Computed values

| Formula | Symmetry | Case | Method | Remark | Result | expt. |
|---|---|---|---|---|---|---|
| RuPb2TaO6 | Fm-3m | - | PBE | - | DOS within ~0.2 eV of E_F 0.337 states/eV per atom; DOS spin polarization near E_F -80.71 %; largest local spin magnetic moment μ_spin 0.759 Bohr magnetons | - |
| wurtzite aluminium nitride | P63mc | - | HSE06@PBE | - | computed band gap E_g 5.54 eV | band gap 6.2 eV (2H, 300 K) |
| Pt5Te4 | P21/c | - | AM05 | - | DOS within ~0.4 eV of E_F 0.377 states/eV per atom | - |
| YCl3 | - | sheet | PBEsol | - | formation energy from the elements -2.34 eV atom⁻¹ | - |
| ordered Hf0.5Zr0.5NbO4 | Pmm2 | - | PBE | doubtful: the average over energy may be far from the value at the Fermi level itself, and can even change the other way | DOS within ~0.4 eV of E_F 0.514 states/eV per atom | - |
| Ni3GeO4 | Cm | - | rev-vdW-DF2 | - | unit-cell parameter a 4.235 Å; b-axis length 4.159 Å; c-axis lattice parameter 9.165 Å; density ρ 6.601 g/cm^3; avg. NN distance r_NN 1.993 Å; conventional-cell β 102.9 degrees | - |
| Ti2HfCN2 | Imm2 | uniaxial strain ε = +1% along [100] | PET-MAD-S 1.6 (machine-learned potential) | - | cell volume per atom 10.6 A^3/atom | - |
| rutile-type cobalt difluoride | - | - | r2SCAN | not the ground state; doubtful | m_e* 8.08 m_0 | - |
| HfZr2TiSi4 | Pm | -2% biaxial strain in the (001) plane | PBE | doubtful: the average over energy may be far from the value at the Fermi level itself, and can even change the other way | DOS within ~0.4 eV of E_F 0.336 states/eV per atom | - |
| WVS3Te | P3m1 | - | r2SCAN | - | DOS within ~0.2 eV of E_F 0.266 states/eV per atom; DOS spin polarization near E_F -59.96 %; largest local spin magnetic moment μ_spin 0.847 Bohr magnetons | - |
| Na4SnO3 | Cc | -1.6% (100) biaxial strain | PBE0@PBE | - | computed band gap E_g 3.41 eV | - |
| CrMnTe2 | P-3m1 | - | PBEsol | - | DOS within ~0.2 eV of E_F 0.645 states/eV per atom; average v_F 3.007 10⁵ m/s; DOS spin polarization near E_F -4.98 %; largest local spin magnetic moment μ_spin 3.452 Bohr magnetons; ΔE (vs. Pmma phase) -3.15 meV atom⁻¹ | - |
| In2PN | P-4m2 | at 2 GPa | PET-MAD-S 1.6 (machine-learned potential) | without LO-TO splitting | highest Γ-point phonon frequency 449 1/cm | - |
| Ba2Hf2Se3Te3 | P-6m2 | at 3 GPa | PBE | - | unit-cell parameter a 7.368 Å; c-axis lattice parameter 6.361 Å; density ρ 6.947 g/cm^3; avg. NN distance r_NN 2.921 Å; shortest Hf–neighbor distance in the first coordination shell 2.664 Å; maximum distance from Hf to its first-shell neighbors 3.318 Å | - |
| MgGeSb2 | Pna21 | -1% (001) biaxial strain | PBE | - | m_e* 0.05 m_0 | - |
| D03 TaW3 | - | - | revPBE | - | formation energy from the elements -0.08 eV atom⁻¹ | - |
| WO2 | P42/mnm | on the lattice of PbO2 | r2SCAN | - | wavenumber of the lowest-lying optical phonon at the Brillouin zone centre (negative if imaginary) -390.9 1/cm | - |
| ordered Ta3Ge0.5Si0.5 | Pm-3 | +2% (001) biaxial strain, out-of-plane dimension fixed | LDA | - | DOS within ~0.2 eV of E_F 1.094 states/eV per atom | - |
| Na2Mg3Te4 | P-43m | - | PBE0 | - | computed E_g (direct) 3.790 eV | - |
| InSc3O6 | R3 | +1% (0001) biaxial strain | PBE | - | cell volume per atom 12.4 A^3/atom | - |
| zinc blende indium(III) phosphide | - | - | r2SCAN+D3(BJ) | - | cell volume per atom 25.4 A^3/atom | volume 25.27 Å³/atom (diffraction) |
| rutile stannic oxide | P42/mnm | rutile-type starting structure | PBE | - | C44 84.54 GPa | C44 103.1 GPa (single crystal, 300 K) |
| carborundum (SiC) | Cm | - | GFN1-xTB (tight binding) | - | cell volume per atom 11.9 A^3/atom | SiC (R3m): volume 10.36 Å³/atom (diffraction) |
| GaB5N3P3 | P3m1 | at 3 GPa | r2SCAN+D3(BJ) | - | computed band gap E_g 0.00 eV | - |